How well do first-principles methods describe HfRuP (P-62m)?

Lattice constant c. Calculations give 3.783 Å with r²SCAN and 3.748 Å with GGA-PBEsol. Measurements give 3.753 Å (ordered Fe2P type).

Band gap. Calculations give 0.00 eV with GGA-PBEsol, 0.00 eV with r2SCAN+rVV10, 0.00 eV with HSE, 0.00 eV with PBEsol+DMFT, 0.00 eV with GGA-PBE, 0.00 eV with r²SCAN, 0.00 eV with revPBE and 0.00 eV with rev-vdW-DF2. In the lab it is 0 eV (hexagonal Fe2P type, a metal, no gap).

Lattice constant a. Calculations give 6.394 Å with r²SCAN and 6.368 Å with GGA-PBEsol. Measurements give 6.414 Å (powder X-ray diffraction).